First-principles data

[DFT-HSE06] Br3 Cl1 Mg1 Rb2(1 0 0) surface (Immm), film thickness 7.5 Å: calculated direct gap Eg,dir = 4.784 eV
[DFT-PBEsol] Ni7 Si3(1 0 0) surface (C2/m), film thickness 6.0 Å: electron work function = 4.82 eV
[DFT (LDA)] Br1 I1 Sc1 (P2₁/m), Se-for-Br substitution, 1 of 8 replaced (remark: doubtful: it includes the strain energy of another functional's geometry): ΔE_sub = 0.12 eV
[DFT-PBEsol] K1 Li2 Na1 S2 (P4mm), neutral K-on-Na antisite, 24-atom supercell, referenced to the pure elements: defect formation enthalpy ΔHf = -0.17 eV
[DFT-PBEsol] SrMgSn (Pnma): mean atomic volume = 28.7 Å^3/atom; vs measured: volume 29.35 Å³/atom (diffraction)
[DFT-r2SCAN] Ni1 O2 Sb1 (C222₁), neutral Sb vacancy, simulation box of 32 atoms (remark: doubtful: the average over energy may be far from the value at the Fermi level itself, and can even change the other way): density of electronic states g(E) within roughly 0.4 eV on either side of the Fermi level = 0.120 states/eV per atom, spin polarization ratio near the Fermi energy = -92.72 %
[PET-OMAD-S (machine-learned potential)] Cu1 La2 Si2 (C2/m): lowest zone-center optical phonon frequency (negative if imaginary) = 82.59 cm⁻¹
[DFT-PBEsol] Cu1 Sb2 Y1(1 0 0) surface (P4/nmm), film thickness 4.3 Å: electron work function = 4.20 eV
[DFT-r2SCAN] Al2 As1 Ga4 Sb5 (C2): hole conductivity effective mass (directional harmonic mean) = 0.128 m₀
[DFT-r2SCAN] antiperovskite Ni₃InN, P-for-N substitution, 14.3% P doping: density of electronic states g(E) within roughly 0.4 eV on either side of the Fermi level = 0.413 states/eV per atom
[DFT-PBEsol] SrRh2 (P63/mmc), (10-10) surface, 4.7 Å film: surface energy = 1.19 J/m^2
[DFT-HSE06] Cl3 Rb1 Sr1 (Pnma): mean atomic volume = 34.1 Å^3/atom
[DFT-r2SCAN] Ag2 Ge1 Mg1 Se4(1 0 0) surface (I4̄), film thickness 5.9 Å: conduction band minimum below the vacuum level = 3.72 eV
[DFT-r2SCAN] Ag3 Cu1 Zn12 (P4/mmm): a = 3.871 Å, c-axis lattice parameter = 15.35 Å
[r²SCAN+D3(BJ)] Ca2 H1 N1 (Fd3̄m), neutral H interstitial, simulation box of 32 atoms (remark: doubtful): total spin moment ms of the cell = 0.186 μB, max. atomic spin moment ms = 0.036 μB
[mBEEF] Ba4 Cu1 Zn1(1 1 0) surface (P4/mmm), film thickness 11.3 Å (remark: doubtful: it includes the strain energy of another functional's geometry): surface energy = 0.34 J/m^2
[DFT-HSE06] Hf1 N4 Nb1 Zr2(112̄0) surface (R3m), film thickness 6.4 Å (remark: doubtful: it includes the strain energy of another functional's geometry): surface energy = 2.73 J/m^2
[DFT-HSE06] O2 Si1 (P2₁/c), Ge-for-Si substitution (site 3 of 4), 1 of 16 replaced: ΔE_sub = 3.89 eV
[DFT-PBEsol] Ag3 Ba1 Sb2 (P1̄), neutral Ag vacancy (next to 7 Ag and 3 Sb), 24-atom supercell, referenced to the pure elements: defect formation enthalpy ΔHf = 0.24 eV
[TASK] Cu2 S3 Si1, (010) film, ≈11-Å-thick layer with the outermost S substituted by O, indices in the ordered crystal's lattice basis: ionisation energy = 4.25 eV
[DFT-PBEsol] Cu3 In2 Pd4(0 1 0) surface (C2/m), film thickness 6.0 Å: surface energy = 1.49 J/m^2
[HSE06+D3(BJ)] Pd2 S1 Se1 Te2, B-for-Se substitution in a sheet, 1 of 4 replaced: density of electronic states g(E) within roughly 0.4 eV on either side of the Fermi level = 0.310 states/eV per atom
[WC] Al2 Ca1 O4 (P2₁/m), Sc-for-Ca substitution, 1 of 4 replaced (remark: doubtful: it includes the strain energy of another functional's geometry): ΔE_sub = 1.75 eV
[mBEEF] Ga6 In1 Sb7 (P1), neutral Sb vacancy (site 5 of 7), 28-atom supercell, referenced to the pure elements (remark: doubtful: it includes the strain energy of another functional's geometry): defect formation enthalpy ΔHf = 3.26 eV
[MS0] FrCuO (Cmcm), (100) surface, 12.2 Å film: ionisation energy = 2.32 eV
[DFT-r2SCAN] Ag2PbBr4 (C2/m): a = 12.68 Å, lattice parameter b = 4.538 Å, c-axis lattice parameter = 7.880 Å, volumetric mass density = 5.567 g/cm3, mean nearest-neighbor separation = 2.703 Å, β (conventional cell) = 102.3 degrees
[DFT-HSE06] Al1 In6 P5 Sb2 (R3m), S-for-P substitution (site 2 of 5), 20% S doping: calculated E_LUMO − E_HOMO = 0.000 eV
[r²SCAN+rVV10] Hf1 Mo1 O4(1 0 0) surface (Cmmm), film thickness 10.0 Å: electron work function = 5.01 eV
[AM05] MgScCu4 (F-43m), Ag substituting for Mg, 25% Ag: density of electronic states g(E) within roughly 0.4 eV on either side of the Fermi level = 0.515 states/eV per atom
[DFT (LDA)] Co1 In1 Rh1 Sc1(1 1 0) surface (F4̄3m), film thickness 11.0 Å (remark: doubtful): density of electronic states g(E) within roughly 0.2 eV on either side of the Fermi level = 0.628 states/eV per atom
[DFT-r2SCAN] delafossite PtCoO₂, In-for-Co substitution, 1 of 7 replaced: density of electronic states g(E) within roughly 0.4 eV on either side of the Fermi level = 0.158 states/eV per atom
[DFT (LDA)] zinc-blende GaN (F4̄3m), Sb-for-Ga substitution, 1 of 16 replaced (remark: doubtful: it includes the strain energy of another functional's geometry): ΔE_sub = 4.29 eV